Calculated properties

crystal, space group, case, theory, remark, result, experiment
Sc3Zr5Si3P5S32Cl2, P1, -, r2SCAN+rVV10, -, magnetic moment 0.00 μB/atom, -
tetragonal IrNi2Cr, "P4/mmm, no. 123", -, DFT-r2SCAN, -, crystal density 12.53 g/cm3; E_hull (compound itself excluded from the hull) 51 meV per atom; cohesive energy (E_coh) 5.05 eV/atom; density of states at the Fermi level 1.00 per eV per atom, -
monoclinic Cu3GdO3, "P2/c, no. 13", -, DFT-r2SCAN, -, formation energy -1.62 eV/atom, -
monoclinic SnZnCu2O4, "P2/c, no. 13", -, r2SCAN+rVV10, -, crystal density 6.35 g/cm3; E_hull (compound itself excluded from the hull) 49 meV per atom; cohesive energy (E_coh) 4.40 eV/atom, -
monoclinic InScZnSe4, "C2/c, no. 15", -, r2SCAN+rVV10, -, magnetic moment 0.00 μB/atom, -
MnScN2, P21/c, -, DFT-HSE06, -, calculated minimum direct band gap 1.25 eV; crystal density 5.06 g/cm3, -
tetragonal ZrPb3O5, "P4/nmm, no. 129", -, r2SCAN+rVV10, -, volume 16.8 Å3/atom, -
tetragonal VAl2La2SrO9, "I4/mmm, no. 139", -, DFT-HSE06, the magnetic order is undecided, largest atomic magnetic moment 0.79 μB; magnetization 0.07 T; energy gain of the FM state over the most stable alternative spin configuration 0.0 meV per magnetic atom, -
monoclinic Al3Cu5F24, "C2/m, no. 12", -, r2SCAN+U, the magnetic order is undecided, magnetic moment 0.06 μB/atom, -
tetragonal CaF2, "P42/mnm, no. 136", -, DFT-r2SCAN, -, crystal density 2.73 g/cm3; E_hull (compound itself excluded from the hull) 83 meV per atom; cohesive energy (E_coh) 5.44 eV/atom, "CaF2 (Fm-3m): cohesive energy = 1549 kJ/mol (atomization energy of the solid, per formula unit); CaF2 (cubic, Fm-3m): density = 3.18 g/cm³ (293 K)"
BiMnF6, C2/m, -, r2SCAN+U+rVV10, -, crystal density 6.27 g/cm3; E_hull (compound itself excluded from the hull) 87 meV per atom, -
hexagonal Mn3MgO4, "P63mc, no. 186", -, r2SCAN+U, -, formation energy -2.20 eV/atom, -
orthorhombic Pd2RhMn2 (131), "Cmmm, no. 65", -, DFT-r2SCAN, -, surface energy σ 1.85 J/m^2, -
Li2CaC4, Pnma, -, DFT-r2SCAN, -, crystal density 1.85 g/cm3; E_hull (compound itself excluded from the hull) 122 meV per atom; cohesive energy (E_coh) 5.14 eV/atom, -
monoclinic Y2SrS4, "C2/m, no. 12", -, DFT-HSE06, -, calculated minimum direct band gap 3.30 eV; calculated band gap with SOC 3.14 eV, "Y2SrS4 (orthorhombic, Pnma): band gap = 3.1 eV"
rhombohedral Be21Fe4B3, "R-3m, no. 166", -, DFT-r2SCAN, -, volume 7.8 Å3/atom, -
rhombohedral Mn5O8, "R-3, no. 148", -, r2SCAN+U, -, energy gain of the FM state over the most stable alternative spin configuration 22 meV per magnetic atom, -
orthorhombic SiO, "C2221, no. 20", -, DFT-r2SCAN, -, magnetic moment 0.00 μB/atom, -
cubic CuO, "Pm-3m, no. 221", -, r2SCAN+U, -, largest atomic magnetic moment 0.51 μB; magnetization 0.00 T; Fermi-level spin polarization magnitude 0.00 %; energy gain of the FM state over the most stable alternative spin configuration -107 meV per magnetic atom, "CuO (monoclinic tenorite, AF1 collinear AFM phase, C2/c): ordered moment = 0.68 μB (for Cu, neutron diffraction)"
rhombohedral Ti15YO24, "R-3, no. 148", "double counting: following, bands: pbesol, kelvin: 600", PBEsol+DMFT at 600 K, -, share of a single magnetic ion species in the poorer gap edge's states by dynamical mean field theory (DMFT) 91 %, -
triclinic W4Fe2Mn7CoLi2O24, "P1, no. 1", -, r2SCAN+U, the magnetic order is undecided, largest atomic magnetic moment 4.12 μB; magnetization 0.74 T; energy gain of the FM state over the most stable alternative spin configuration -67.8 meV per magnetic atom, -
cubic Mo4TaC, "P213, no. 198", -, DFT-r2SCAN, -, magnetic moment 0.00 μB/atom, -
orthorhombic MoCrCaO4, "Pmmn, no. 59", -, r2SCAN+U, -, modulus of rigidity (G) 55 GPa; Young's modulus 144 GPa, -
orthorhombic MoGaZn2N4, "Pmn21, no. 31", "double counting: fixed, bands: r2scan, kelvin: 600", "r2SCAN+DMFT at 600 K with a fixed double counting, paramagnetic", -, DMFT bandgap E_g in the PM phase 0.0 eV; largest PM-state long-lived site magnetic moment along one axis calculated with DMFT 0.70 μB; maximum DMFT instantaneous local moment √⟨m_z²⟩ 1.73 μB, -
monoclinic VZrNd2O6 (11-1), "P21/c, no. 14", -, DFT-r2SCAN, may be polar, surface energy σ 1.47 J/m^2, -
orthorhombic HgF2, "Cmce, no. 64", -, DFT-r2SCAN, -, formation energy -1.57 eV/atom, "HgF2 (cubic, Fm-3m): formation enthalpy = -422.6 kJ/mol (298 K)"
hexagonal CoMn3Ta2, "P63/mmc, no. 194", -, DFT-r2SCAN, -, crystal density 11.81 g/cm3; E_hull (compound itself excluded from the hull) 53 meV per atom; cohesive energy (E_coh) 5.18 eV/atom; density of states at the Fermi level 0.73 per eV per atom, -
Hf2TaC2N, P4/nmm, (110) surface, DFT-r2SCAN, -, vacuum work function 2.88 eV, -
triclinic InCoTeO5, "P-1, no. 2", -, r2SCAN+U+rVV10, -, largest atomic magnetic moment 2.61 μB; magnetization 0.00 T; energy gain of the FM state over the most stable alternative spin configuration -3 meV per magnetic atom, -
BaLaV2O6, P4/nmm, -, r2SCAN+U, -, volume 12.2 Å3/atom, -
monoclinic WMgNa4O6, "C2/m, no. 12", -, r2SCAN+rVV10, -, calculated band gap E_g 3.29 eV, -
V6SiB, Pmc21, -, DFT-r2SCAN, -, magnetic moment 0.00 μB/atom, -